DFT results

HSE06 hybrid DFT run on RbThF5 (Pbcm) finished: calculated minimum direct band gap = 9.00 eV
r2SCAN meta-GGA run on PbPtTe (P213) finished: atomic volume = 25 Å3/atom
r2SCAN meta-GGA run on yttrium oxytelluride (Y2O2Te) (I4/mmm) finished: bulk modulus K = 86 GPa
phonons at Γ and the response to a field (r2SCAN) run on InAlO3 (P6_3/mmc) finished: low-frequency dielectric constant used as input to AMSET = 9.9, effective polar optical phonon energy = 81 meV
r2SCAN meta-GGA run on TiNi6Ga (P4/mmm) (remark: the magnetic order is undecided) finished: maximum local moment m_max = 0.20 Bohr magnetons, magnetization = 0.08 T, magnitude of the spin polarisation of the Fermi-level density of states = 71 %, energy of the lowest non-ferromagnetic order relative to the ferromagnetic state = 2 meV per magnetic atom
r2SCAN meta-GGA run on LiPd2In4 (P4/mmm) finished: electrical resistivity of a square nanowire 8 nm wide at 300 K (r2SCAN, with any SOC correction) = 20.4 micro-ohm cm, Drude relaxation time at 300 K (r2SCAN, with any spin-orbit correction) = 11.7 fs, electron-phonon resistivity at 77 K in the Ziman approximation = 1.52 micro-ohm cm, bare plasma frequency from the r2SCAN functional, after any correction for spin-orbit effects = 7.42 eV, (1/ρ)(dρ/dT) of the phonon-limited resistivity at 300 K in r2SCAN with any SOC correction = 0.349 % per K, resistivity anisotropy ρ_max/ρ_min (r2SCAN, with any spin-orbit correction) = 1.11
r2SCAN meta-GGA run on Zr3Be2B4 (P-62m) finished: energy width of the hyperbolic regime = 0.00 eV, metric chroma (C*) = 11, lightness in CIE L*a*b* colour space = 68.4, a* (CIE 1976 L*a*b*) = 11, CIELAB b* = 1, smallest principal value of ħω_p = 4.27 eV
r2SCAN+DMFT at 600 K with a fixed double counting, paramagnetic, with an assumed rate for phonons run on FeCo5Ga2 (R-3m), double counting: fixed, bands: r2scan, kelvin: 600 finished: ρ(T = 600 K) calculated within DMFT = 173 micro-ohm cm, DMFT Seebeck coefficient at 600 K = -15.2 μV/K
G0W0@r2SCAN (with r2SCAN's spin-orbit coupling added) run on Al2GeS (I-42d) finished: calculated minimum direct band gap (G0W0+SOC) = 2.38 eV, calculated direct QP gap minus fundamental QP gap (G_0W_0, SOC included) = 0.37 eV
r2SCAN+rVV10 run on BiCu3S3 (P2_12_12_1) finished: bulk modulus K = 47 GPa
r2SCAN meta-GGA run on hexagonal Mn5Si3 (P6_3/mcm) finished: atomic volume = 13 Å3/atom [expt.: volume = 12.38 Å³/atom (diffraction)]
r2SCAN+rVV10 run on Mg3ZnS4 (Pmn2_1) finished: calculated density = 2.55 g cm⁻³, signed distance to the hull of all other phases (positive above) = 48 meV atom⁻¹, atomization energy per atom = 3.90 eV/atom
r2SCAN meta-GGA run on HfTa2C3 (P-3m1) finished: formation energy = -0.8 eV/atom
r2SCAN meta-GGA run on Ba2Cu3Ge5 (Ibam) finished: shear modulus = 38 GPa, Young modulus = 97 GPa
r2SCAN+rVV10 run on MnAs2S4 (C2/m) finished: formation energy = -0.4 eV/atom
DD-r2SCANH with spin-orbit coupling run on Ag2ZnBr2Cl2 (C2) finished: calculated Eg = 4.5 eV